Computed values

compound & space group & case & experiment & method & remark & result \\
\hline
In$_2$Ag & P$\bar{3}$m1 & (10$\bar{1}$1) slab, t$_{film}$ = 8.1 Å & - & PBE & - & surface energy 0.5 J/m² \\
Ga$_2$Pt & I4/mmm & biaxially strained by -0.8% in the (001) plane & - & LAK & - & density of states within about 0.4 eV of the Fermi level 0.361 states/eV per atom \\
CuOsZr$_2$ & P4/mmm & - & - & MACE-MPA-0 (machine-learned potential) & - & lowest optical phonon at the zone centre (negative if imaginary) 91.96 cm⁻¹ \\
Al$_2$GaSb$_2$As & Imm2 & (100) slab, t$_{film}$ = 4.3 Å & - & PBE+D3 & - & electron affinity 3.4 eV \\
hexagonal VB$_2$ & - & - & volume = 7.93 Å³/atom (295 K, diffraction) & PBEsol & - & volume 8 Å³ per atom \\
Cs2O & - & (11-20) film, about 8 Å thick, with Rb for the outermost Cs & - & PBE & - & mean distance to the nearest neighbour 2.616 Å; height between the outermost atoms 6.625 Å; distance from a replaced site to the nearest atom of the rest of the film 2.537 Å \\
TaSnS4 & P2/m & sheet, 3 layers & - & optB88-vdW & - & cleavage energy 0.5 J/m² \\
corundum-type In$_2$O$_3$ & R$\bar{3}$c & (0001) slab, t$_{film}$ = 4.9 Å & In2O3 (Ia-3): optical gap = 3.75 eV (undoped) & r2SCAN & - & theoretical smallest direct gap 1.633 eV \\
Sn & P6$_3$/mmc & - & - & r2SCAN & - & density of states within about 0.4 eV of the Fermi level 0.060 states/eV per atom \\
PNbO4 & Pna21 & - & - & SevenNet-0 (machine-learned potential) & - & formation energy -2.1 eV per atom \\
TaAgS$_3$ & Pnma & - & - & PBEsol & - & shear modulus (Hill average) 16.34 GPa; Young's modulus (Hill average) 42.80 GPa; Poisson's ratio (Hill average) 0.310 \\
Ga$_2$InAs$_3$ & Imm2 & (100) slab, t$_{film}$ = 6.1 Å & - & PBE & - & ionization energy 4.9 eV \\
ScSbSeTe$_2$ & Cm & two-dimensional crystal, number of layers: 2 & - & PBE+D3(BJ) & - & cleavage energy 0.4 J/m² \\
ordered SrAl$_{0.5}$Ga$_{0.5}$SiH & Pm & - & - & SCAN & doubtful: it includes the strain energy of another functional's geometry & energy of mixing from SrAlSiH and SrGaSiH in the P3m1 structure 2.005 meV/atom \\
iron pyrite (FeS$_2$) & - & (001) slab, t$_{film}$ = 10.6 Å & - & LDA & doubtful & mean distance to the nearest neighbour 2.145 Å; distance between the film's outermost nuclei 9.095 Å; shortest distance between two atoms 2.091 Å \\
Al$_4$Ga$_3$As$_7$ & Cm & neutral As vacancy defect (site 7 of 7), calculated in a cell of 42 atoms & - & LDA & doubtful & net spin moment of the cell 0.251 μB; largest spin moment on one atom 0.020 μB \\
LaSi$_2$TaO$_8$ & I$\bar{4}$m2 & (100) slab, t$_{film}$ = 3.4 Å & - & r2SCAN & - & electron affinity 4.7 eV \\
Au$_5$Sb & R32 & P incorporated on the Sb sublattice, 1 in every 4 substituted & - & TPSS & - & density of states within about 0.4 eV of the Fermi level 0.306 states/eV per atom \\
SnSi5C4Ge2 & P3m1 & P substituting for Ge (3-fold site), 12.5% P & - & PBEsol & - & lattice constant a 3.354 Å; lattice constant c 17.46 Å; mean distance from the doped site to its 3 nearest neighbours 2.177 Å; change in volume per atom 0.372 % \\
ordered Si$_{0.5}$Ge$_{0.5}$ & Cm & Sb incorporated on the Ge sublattice (next to 1 Ge and 3 Si), -1% biaxial strain in the (10$\bar{1}$0) plane (cubic {211}), 1 in 27 substituted & - & r2SCAN & doubtful: it includes the strain energy of another functional's geometry & substitution energy 1.1 eV \\
ordered InTe$_{0.5}$Se$_{0.25}$S$_{0.25}$ & Pm & two-dimensional crystal, 1 layer thick & - & PBE+D3(BJ) & - & ionization energy 5.7 eV \\
ordered Sn$_{0.5}$Ge$_{0.25}$Si$_{0.25}$ & R3m & - & - & MACE-MPA-0 (machine-learned potential) & - & shear modulus (Hill average) 23.46 GPa; Young's modulus (Hill average) 62.48 GPa; elastic constant C11 97.00 GPa; elastic constant C12 46.80 GPa; elastic constant C13 42.28 GPa; elastic constant C33 101.0 GPa \\
ordered GaTa$_{0.75}$Nb$_{0.25}$O$_4$ & I$\bar{4}$2m & - & - & PBEsol & - & volume 12 Å³ per atom \\
ordered Ba$_{0.5}$Sr$_{0.5}$Hf$_{0.5}$Ti$_{0.5}$O$_3$ & Pmmm & - & - & PBE & - & volume 14 Å³ per atom \\
TaSe$_2$ & P6$_3$/mmc & two-dimensional crystal, number of layers: 2 & - & PBE+D3(BJ) & - & cleavage energy 0.6 J/m² \\
ordered W$_{0.5}$Mo$_{0.5}$S$_{0.25}$Te$_{1.75}$ & Pm & neutral W vacancy defect (10-fold site), calculated in a cell of 24 atoms & - & rev-vdW-DF2 & - & largest shift of a host atom 0.429 Å \\
ordered Ge$_{0.5}$Si$_{0.5}$P & - & Se incorporated on the P sublattice (site 5 of 6) in a sheet, Se doping level: 8.33% & - & PBE+D3 & doubtful & work function 4.2 eV \\
ZnNi3O4 & R-3m & Al substituting for Ni, 1 in 12 & - & r2SCAN & doubtful: the moment doesn't fit the electron count, so bands are partly filled on this k-mesh & net spin moment of the cell 1.462 μB; largest spin moment on one atom 1.555 μB \\
HfSnO$_3$ & R$\bar{3}$ & two-dimensional crystal, number of layers: 2 & - & HSE06@PBE & - & electron affinity 2.1 eV \\
ordered MoS$_{1.5}$Se$_{0.5}$ & Cm & two-dimensional crystal, 1 layer thick & - & rev-vdW-DF2 & - & theoretical smallest direct gap 1.668 eV \\
Al$_2$S$_3$ & R$\bar{3}$c & (10$\bar{1}$0) slab, t$_{film}$ = 3.5 Å & - & PW91 & doubtful: it includes the strain energy of another functional's geometry & surface energy 0.1 J/m² \\
ZnNaSb & P4/nmm & (100) slab, t$_{film}$ = 4.4 Å & - & r2SCAN & - & theoretical band gap 0.7 eV \\